DFT results

Within DFT-r2SCAN, alpha-Zn2V2O7 (uniaxial strain ∥ [001]: -0.5%) (remark: without LO-TO splitting) is found to have a highest zone-center phonon frequency of 980 cm-1.
As measured, InAs (P63mc) has a highest zone-centre phonon of 217.2 cm⁻¹ (nanostructure, 78 K, Raman scattering). wurtzite InAs (space group P6_3mc, #186) (uniaxial strain ∥ [11-20]: +2%) was studied in vdW-DF3-opt2 (remark: without LO-TO splitting), where its highest zone-center phonon frequency equals 203 cm-1.
ordered Ga0.25Al0.75N (space group P-4m2, #115) (+1% biaxial strain parallel to (100)) was studied in DFT-r2SCAN (remark: without LO-TO splitting), where its highest zone-center phonon frequency equals 828 cm-1.
hcp Ir (space group P63/mmc) (+3.6% biaxial strain in the (11-20) plane, other dimensions held) was studied in MEAM (force field) (remark: without LO-TO splitting), where its highest zone-center phonon frequency equals 227 cm-1.
W2CSi (space group Imm2, #44) was studied in PET-MAD-S 1.6 (machine-learned potential) (remark: without LO-TO splitting), where its highest zone-center phonon frequency equals 538 cm-1.
Within DFT-r2SCAN, Ca3SeC3 (space group P-6m2) (-2.25% uniaxial strain along [0001], other dimensions held) (remark: without LO-TO splitting) is found to have a highest zone-center phonon frequency of 1748 cm-1.
Sc2ZrPdPt2 (space group C2/c, #15) (+2% biaxial strain in (001), no Poisson relaxation) was studied in SevenNet-0 (machine-learned potential) (remark: without LO-TO splitting), where its highest zone-center phonon frequency equals 179 cm-1.
Experiment gives Sn (β-Sn, I41/amd) a highest zone-centre phonon of 126.6 cm⁻¹ (Γ5 mode, zero-pressure value of fit to pressure data, Raman spectroscopy). Within GFN1-xTB (tight binding), beta-Sn (-1% biaxial strain parallel to (110)) (remark: without LO-TO splitting) is found to have a highest zone-center phonon frequency of 210 cm-1.
Within DFT-r2SCAN, YMn2Ga2C (space group P4/mmm) (-3% uniaxial strain along [100], other dimensions held) (remark: without LO-TO splitting) is found to have a highest zone-center phonon frequency of 617 cm-1.
CaAuZn2Si (space group I4mm) (-1.2% uniaxial strain along [100]) was studied in DFT-r2SCAN (remark: without LO-TO splitting), where its highest zone-center phonon frequency equals 336 cm-1.
VNb2Rh3 (space group P4/mmm, #123) was studied in SevenNet-l3i5 (machine-learned potential) (remark: without LO-TO splitting), where its highest zone-center phonon frequency equals 211 cm-1.
Al3Ru2 (space group P-3m1) was studied in DFT-PBEsol (remark: without LO-TO splitting), where its highest zone-center phonon frequency equals 372 cm-1.
ordered In0.5Ga2.5BSb4 (space group R3m, #160) was studied in DFT-PBEsol (remark: without LO-TO splitting), where its highest zone-center phonon frequency equals 545 cm-1.
BaZrAsPO8 (space group Cm, #8) (-2.4% biaxial strain parallel to (001)) was studied in DFT-PBEsol (remark: without LO-TO splitting), where its highest zone-center phonon frequency equals 1128 cm-1.
La2Te2S (space group R-3m, #166) was studied in r2SCAN+D3(BJ) (remark: without LO-TO splitting), where its highest zone-center phonon frequency equals 209 cm-1.
When unstrained LaAlSi (body-centered tetragonal, LaPtGe-type, I41md) is measured, the highest zone-centre phonon is 422 cm⁻¹ (single crystal, 300 K, polarized Raman spectroscopy). LaAlSi (space group P-6m2, #187) (at the lattice parameters of LaAlGe) was studied in HISS (remark: without LO-TO splitting), where its highest zone-center phonon frequency equals 415 cm-1.
Experiment gives unstrained HfO2 (monoclinic, P21/c) a highest zone-centre phonon of 774 cm⁻¹ (highest Raman-active mode, Raman spectroscopy). HfO2 (space group P42/nmc) (-1.2% biaxial strain in the (001) plane) was studied in DFT-PBEsol (remark: without LO-TO splitting), where its highest zone-center phonon frequency equals 700 cm-1.
Mg3BN3 (space group P4/mmm, #123) (+3% biaxial strain parallel to (001)) was studied in DFT-HSE06 (remark: without LO-TO splitting), where its highest zone-center phonon frequency equals 1775 cm-1.
Within r2SCAN+rVV10, ordered TiS1.5Te0.5 (space group P3m1, #156) (remark: without LO-TO splitting) is found to have a highest zone-center phonon frequency of 379 cm-1.
Within DFT-r2SCAN, ordered Cs0.5K0.25Rb0.25AuSe (space group Imm2, #44) (uniaxial strain ∥ [100]: +2%) (remark: without LO-TO splitting) is found to have a highest zone-center phonon frequency of 230 cm-1.
Within DFT-r2SCAN, RuCoNiAl3 (space group P4mm) (remark: without LO-TO splitting) is found to have a highest zone-center phonon frequency of 407 cm-1.
YPd (space group Cmcm, #63) was studied in DFT-HSE06 (remark: without LO-TO splitting), where its highest zone-center phonon frequency equals 168 cm-1.
Within DFT-r2SCAN, ordered Cd0.25Zn0.75Se0.5S0.25Te0.25 (space group Cm, #8) (remark: without LO-TO splitting) is found to have a highest zone-center phonon frequency of 269 cm-1.
Within DFT-r2SCAN, CsAlBiH (space group P3m1, #156) (remark: without LO-TO splitting) is found to have a highest zone-center phonon frequency of 1641 cm-1.